| Compound | Symmetry | System | Functional | Remark | Result | observed |
|---|---|---|---|---|---|---|
| In₆Cu₇ | R3̄m, #166 | (101̄1) surface, 13.3-Å-thick slab | DFT-r2SCAN | - | average distance from each atom to its closest neighbor 2.616 Å; height difference between the highest and lowest nuclei in the film 13.02 Å; minimum nearest-neighbour distance 2.443 Å | - |
| ordered Mg₀.₂₅Hg₀.₂₅Zn₀.₅Te₀.₂₅Se₀.₇₅ | Cm, #8 | - | DFT-r2SCAN | - | average electron effective mass 0.13 m₀ | - |
| AlPtU | P6̄2m, #189 | (101̄0) surface, 17.8-Å-thick slab | DFT-r2SCAN | doubtful: it includes the strain energy of another functional's geometry | surface energy 1.55 J/m^2 | - |
| YbAl2Ge2 | P-3m1 | (0001) surface, 13.5 Å film | DFT-HSE06 | doubtful | mean density of states in a window of roughly ±0.2 eV centred on EF 0.057 states/eV per atom | - |
| BiUTe | P4/nmm, #129 | (1 0 0) surface, 4.3-Å-thick slab | vdW-DF2 | - | mean density of states in a window of roughly ±0.2 eV centred on EF 0.888 states/eV per atom; spin polarization near the Fermi level 70.44 %; maximum site-projected spin moment 2.697 μB | - |
| rutile GeO2 | P42/mnm | Mo substituting for Ge, 1 in 8 | DFT-PBEsol | doubtful: the cell isn't fully relaxed | calculated maximum gap around the Fermi energy 0.993 eV; calculated electronic gap between occupied and empty levels 0.000 eV | undoped GeO2 (rutile, P42/mnm): band gap 4.68 eV (10 K, optical absorption) |
| Hg₃Cd₃S₂Te₄ | Pm, #6 | neutral vacant cadmium site (next to 4 Te), 24 atoms per supercell, pure elements as reference | DFT-HSE06 | doubtful: it includes the strain energy of another functional's geometry | E_f 2.93 eV | - |
| CdTe | Pbca | (010) surface, 13.8 Å film | DFT-HSE06 | - | valence band maximum below the vacuum level 5.88 eV | CdTe (F-43m): ionisation energy 5.72 eV |
| Mn2Fe3Ni3 | P4mm | - | DFT-PBEsol | doubtful: the cells may be in different spin or electronic states, so their differences needn't come from the stated change | mean density of states in a window of roughly ±0.4 eV centred on EF 1.063 states/eV per atom; spin polarization near the Fermi level 32.83 %; maximum site-projected spin moment 2.791 μB | - |
| ordered Ba₀.₅Ca₀.₅AgZn | P3̄m1, #164 | (112̄0) surface, 9.3-Å-thick slab | r²SCAN+SOC | - | WF 2.99 eV | - |
| AgCu7 | P2/m | Li substituting for Cu (site 5 of 5), 1 in 28 | PET-OMat-S (machine-learned potential) | - | substitution energy E_sub -0.38 eV | - |
| SnPb₄S₄Te | R3m, #160 | - | DFT-PBEsol | - | atomic volume 26.7 Å³/atom | - |
| Rh₃Lu₃LiNa₂Sb₃ | Imm2, #44 | - | DFT-PBEsol | - | Voigt–Reuss–Hill shear modulus 49.87 GPa; E_Hill 128.6 GPa; highest Gamma-point phonon wavenumber of the calculated cell 355.4 1/cm; energy relative to the composition-weighted average of LiLuRhSb and NaLuRhSb in their F4̄3m forms 4.439 meV/atom; Poisson's ratio (Voigt–Reuss–Hill average) 0.289; longitudinal wave velocity of the polycrystalline aggregate 4.184 km/s | - |
| Zn₂CuP₂O₈ | P1̄, #2 | (0 0 1) surface, 12.3-Å-thick slab | DFT-HSE06 | - | maximum site-projected spin moment 0.770 μB | - |
| LaZn2Al2 | I4/mmm | - | DFT-r2SCAN | - | mean density of states in a window of roughly ±0.4 eV centred on EF 0.292 states/eV per atom | - |
| beta-Sr₂SiO₄ | P2₁/c, #14 | - | AM05 | doubtful: it includes the strain energy of another functional's geometry | E_f -3.18 eV/atom | formation enthalpy -2329 kJ/mol (monoclinic) |
| Fe₂GdB₂ | I4/mmm, #139 | (1 0 0) surface, 5.4-Å-thick slab | PBEsol+SOC | - | calculated band gap Eg 0.00 eV | - |
| ordered Li₂RhAl₀.₅Ga₀.₅ | P4̄m2, #115 | - | DFT-r2SCAN | - | atomic volume 13.1 Å³/atom | - |
| SrAl4O7 | C2/c | Te substituting for Al (site 1 of 2), 1 in 8 | DFT-PBEsol | - | net spin magnetization integrated over the cell 1 μB | - |
| SnV | I4/mmm, #139 | (0 0 1) surface, 14.8-Å-thick slab | DFT-PBEsol | - | calculated band gap Eg 0.00 eV | - |
| Ba2CuO4 | I4/mmm | (001) surface, 19.1 Å film | mBEEF | doubtful: it includes the strain energy of another functional's geometry | surface energy 0.33 J/m^2 | - |
| CoRb₂I₄ | P2₁/m, #11 | neutral cobalt self-interstitial, 28-atom simulation cell | DFT-r2SCAN | - | maximum atomic displacement in the host lattice 0.556 Å | - |
| D03 Fe₃Ge | - | indium dopant on an iron site (next to 4 Fe and 4 Ge), 16.7% In-doped | optPBE-vdW | - | mean density of states in a window of roughly ±0.4 eV centred on EF 0.970 states/eV per atom; spin polarization near the Fermi level -48.25 %; net spin magnetization integrated over the cell 10.11 μB; maximum site-projected spin moment 2.271 μB | - |
| FeBaTeO₆ | P312, #149 | - | DFT-r2SCAN | - | atomic volume 14.9 Å³/atom | - |